Simulation summary

We ran MACE-MPA-0 (machine-learned potential) on WNbSi4 (I41/amd) and found that its bulk elastic modulus is 249 GPa.

We ran LDA on chalcopyrite CuBS2 (biaxial ε∥ = +1%, (001) plane) and found that its energy relative to the unstrained structure is 1.655 meV per atom and its average in-plane normal stress (+ tensile, − compressive) is 1.934 GPa.

When wurtzite CdS is calculated with PBEsol (remark: without LO-TO splitting), the highest Γ-point phonon frequency is 296 cm-1. As measured, CdS (F-43m) has a highest zone-centre phonon of 246 cm⁻¹ (film, 4.1 nm, 100 K, in situ resonant Raman).

When ScGaO3 (R3c) (-2% uniaxial strain along [0001]) is calculated with GW (G0W0 from PBE), the calculated bandgap is 5.66 eV.

We ran PBEsol on HfNi2 (Fd-3m, No. 227) (constrained to the HfW2 lattice) (remark: doubtful) and found that its density of states N(E) averaged over approximately EF ± 0.2 eV is 0.726 states/eV per atom.

When CoSnO3 (R-3, No. 148) is calculated with PBEsol (remark: not the ground state; doubtful), the density of states N(E) averaged over approximately EF ± 0.2 eV is 0.447 states/eV per atom.

We ran PBEsol on PdNiSi2 (P4mm, No. 99) (pressure: 4.5 GPa) and found that its relative volume change is -2.365 %.

We ran PBEsol on rutile SnO2 (P42/mnm) and found that its conduction-band effective mass is 0.16 m0. When it is measured, the electron mass is 0.3 m_e (density-of-states).

We ran PBE on ordered MnS0.5Se0.5 (R-3m, No. 166) (without spin polarization) and found that its mean atomic volume is 14.1 Å^3/atom.

We ran PBE+D3(BJ) on Zr2Pt3S2Se8 (P-3m1, No. 164) and found that its mean atomic volume is 21.5 Å^3/atom.

We ran PBE on La2NiZnSe6 (R-3, No. 148) and found that its heat of formation is -1.07 eV atom⁻¹.

We ran PBEsol on BaMgIrO4 (I4mm, No. 107) and found that its density of states N(E) averaged over approximately EF ± 0.2 eV is 0.522 states/eV per atom, its electron spin polarization in an energy window around EF is -40.93 % and its largest single-site spin moment (m_max) is 0.531 μ_B.